When Pt2InSe3 (P-3m1, trigonal) is calculated with HSE06 with spin-orbit coupling, spins along c, the inversion energy by HSE06 (negative if inverted) is 0.17 eV and the band gap by HSE06 with spin-orbit coupling is 0.00 eV.

When Sr2HfO4 (P42/ncm, tetragonal) is calculated with r2SCAN0, of the electrons alone, at long wavelengths, the birefringence is 0.001 and the refractive index is 1.856.

When Sr3Cu2O5 (Immm, orthorhombic) is calculated with r2SCAN+U, the formation energy is -2.2 eV per atom.

When SrS2 (I4/mcm) is calculated with r2SCAN meta-GGA, the electronic permittivity by r2SCAN is 5.00.

When ZnWO4 (P2/c, monoclinic) (temperature: 300) is calculated with Boltzmann equation in PET-MAD, on a structure that the potential relaxed and DFT didn't, the share of the lattice thermal conductivity that is tunnelling between modes at 300 K by the Boltzmann equation in a learned potential is 11.53 %, the share of the heat-carrying phonons' scattering that is by four-phonon collisions at 300 K by the Boltzmann equation in a learned potential is 8.0 %, the free path beyond which half of the heat is carried at 300 K by the Boltzmann equation in a learned potential is 8.3 nm, the lattice thermal conductivity along a at 300 K by the Boltzmann equation in a learned potential is 3.11 W/(m K), the lattice thermal conductivity along b at 300 K by the Boltzmann equation in a learned potential is 2.01 W/(m K) and the lattice thermal conductivity along c at 300 K by the Boltzmann equation in a learned potential is 5.13 W/(m K). Experiment gives it a thermal conductivity of 4.54 W/(m K) (along c, 300 K, steady-state longitudinal heat flow).

We ran r2SCAN+rVV10 on CrV2Te4 (Cm, monoclinic) and found that its formation energy is -0.6 eV per atom.

We ran Boltzmann equation in r2SCAN+rVV10 on Si2Se (Cmcm) and found that its share of the lattice thermal conductivity that is tunnelling between modes at 300 K by the Boltzmann equation in r2SCAN is 0.27 % and its mean width of the phonons, as a share of their frequency, in r2SCAN with dispersion forces at 300 K is 0.6 %.

When ilmenite-type CuVO3 (R-3, rhombohedral) (temperature: 300, bands: hse06, doping: 19) is calculated with r2SCAN's bands fitted to HSE06's (with spin-orbit coupling), the band gap of the bands used, in HSE06 with spin-orbit coupling, negative for an overlap is 1.43 eV.

When RaZrO3 (Pm-3m, cubic) is calculated with r2SCAN meta-GGA, the density is 7.93 g/cm³, the energy above competing phases is -53 meV/atom and the cohesive energy is 6.65 eV/atom.

When RuP3 (P-1, triclinic) is calculated with HSE06 hybrid DFT, the net magnetic moment is 0.0 μB per atom.

We ran r2SCAN meta-GGA on the (10-13) face of ScBC (P63/mmc, hexagonal) and found that its surface energy is 2.2 J/m².

We ran Meep, on r2SCAN on Sc2Pt (Pnma, orthorhombic) and found that its wire-grid extinction ratio at 365 nm is 24.6 dB and its wire-grid transmittance at 365 nm is 66 %.

When La3NiGa10 (Immm, orthorhombic) (spin-orbit: if heavy) is calculated with isotropic Eliashberg theory in r2SCAN, the superconducting temperature by isotropic Eliashberg theory in r2SCAN, with any correction for spin-orbit coupling is 0.0 K.

We ran r2SCAN meta-GGA on Li2Ca2Cu15 (R-3m) and found that its formation energy is -0.1 eV per atom.

When the (0 1 0) face of CsGdCdTe3 (Cmcm, orthorhombic) is calculated with r2SCAN+rVV10 (remark: may be polar), the surface energy is 0.6 J/m².

When Rb2AgLuF6 (I4/m, tetragonal) is calculated with HSE06 hybrid DFT, the computed band gap is 5.0 eV.

When HfGe2O6 (P42/mnm) is calculated with r2SCAN meta-GGA, the bulk modulus is 238 GPa.

When BaMg2O3 (Cmc21, orthorhombic) is calculated with r2SCAN meta-GGA, the density is 4.29 g/cm³ and the cohesive energy is 5.14 eV/atom.

When the (10-11) face of Ho3CuGeS7 (P63, hexagonal) is calculated with r2SCAN meta-GGA, the surface energy is 0.8 J/m².

We ran r2SCAN meta-GGA on Ce7ZrO16 (P4/mmm, tetragonal) and found that its bulk modulus is 198 GPa.

When the (1 0 1) face of Si2BP (P-4m2, tetragonal) is calculated with r2SCAN meta-GGA, the surface energy is 1.6 J/m².

We ran r2SCAN+rVV10 on LaNi2GeSb (P4/nmm, tetragonal) and found that its formation energy is -0.8 eV per atom.

We ran r2SCAN meta-GGA on HfMn6Sn6 (P6/mmm, hexagonal) and found that its net magnetic moment is 0.0 μB per atom.

We ran PET-MAD on the (1 1 8) face of Ni7GaAs2 (I4/mmm, tetragonal) and found that its adsorption energy of whole H2 by a learned potential, which relaxed the structures is -0.58 eV.

When the (0 2 3) face of Hf3BeN (Cmcm, orthorhombic) is calculated with r2SCAN meta-GGA, the surface energy is 2.2 J/m².

We ran linear response in r2SCAN on AuCu3-type YSn3 and found that its electron-phonon coupling λ in r2SCAN is 1.30.

When ottemannite Sn2S3 is calculated with r2SCAN's bands fitted to HSE06's (with spin-orbit coupling), the band gap of the bands used, in HSE06 with spin-orbit coupling is 1.05 eV.

When LiNiMnO4 (Imma, orthorhombic) is calculated with r2SCAN meta-GGA (remark: without scattering by spins), the lattice thermal conductivity along a at 300 K by the Boltzmann equation in r2SCAN is 22.33 W/(m K), the lattice thermal conductivity along b at 300 K by the Boltzmann equation in r2SCAN is 22.77 W/(m K), the lattice thermal conductivity along c at 300 K by the Boltzmann equation in r2SCAN is 17.05 W/(m K), the mean lattice thermal conductivity with one isotope of each element at 300 K by the Boltzmann equation in r2SCAN is 21.14 W/(m K) and the lattice thermal conductivity in its best direction at 300 K by the Boltzmann equation in r2SCAN is 22.77 W/(m K).

We ran r2SCAN+rVV10 on Mg4ZnO5 (I4/m, tetragonal) and found that its volume is 9 Å³ per atom.

We ran r2SCAN+rVV10, with independent particles on KTi4Se8 (R-3m) and found that its film's extinction coefficient k at 365 nm is 0.88 and its film's refractive index n at 365 nm is 2.93.

We ran r2SCAN meta-GGA on PtTe5 (P21/m, monoclinic) and found that its formation energy is -0.2 eV per atom.

When MgPt3O6 (Cmmm, orthorhombic) is calculated with r2SCAN+U, the volume is 11 Å³ per atom.